When ErNiSb (F-43m) is measured, the volume is 20.55 Å³/atom (diffraction). Calculations on half-Heusler ErNiSb in F-43m with HSE06 yield a volume of 20.6 Å^3/atom.
With r2SCAN, we obtain for lithium iodate in P6_3, #173 (+2% strain along [0001], no Poisson relaxation) a directionally averaged hole effective mass (harmonic mean) of 8.378 m_e.
With M05-2X, we obtain for InAl5PAs5 in P3m1, #156 a calculated smallest direct gap of 4.092 eV.
Calculations on gamma-lithium phosphate (biaxially strained by +1% in the (010) plane) with PET-OMAD-S (machine-learned potential) yield a strain energy per atom of 0.661 meV/atom and a mean in-plane stress (negative in compression) of 1.080 GPa.
With rev-vdW-DF2, we obtain for Ca2MnI6 (calcium manganese iodide) in R-3, #148 a volume of 37.5 Å^3/atom.
With r2SCAN+D3(BJ), we obtain for TaW3S5Te3 in P3m1, #156 (biaxially strained by -0.75% in the (0001) plane) a volume of 20.6 Å^3/atom.
Calculations on LiNiO6I in P312, #149 with PBEsol yield a bulk modulus of 73 GPa.
Calculations on Sr2WAgO6 (strontium tungsten silver oxide) in C2/m, #12 with optB88-vdW yield a N(E) within ~0.2 eV of E_F of 0.304 states/eV per atom.
Calculations on NiTaF6 (nickel tantalum fluoride) in C2/m, #12 with r2SCAN+rVV10 yield a net magnetic moment μ of 0.12 μB/atom.
With vdW-DF3-opt1, we obtain for SrPtO3 (strontium platinum oxide) in P6_3/mmc, #194 a volume of 13.8 Å^3/atom.
Calculations on Al2TaC2 in C2/m (Immm order) with r2SCAN yield a volume of 11.9 Å^3/atom.
With r2SCAN, we obtain for Ba2CaRuSe6 (barium calcium ruthenium selenide) in I4/m, #87 (biaxially strained by +1.2% in the (001) plane) a lattice strain Δd/d_0 of the (001) planes of -0.577 %.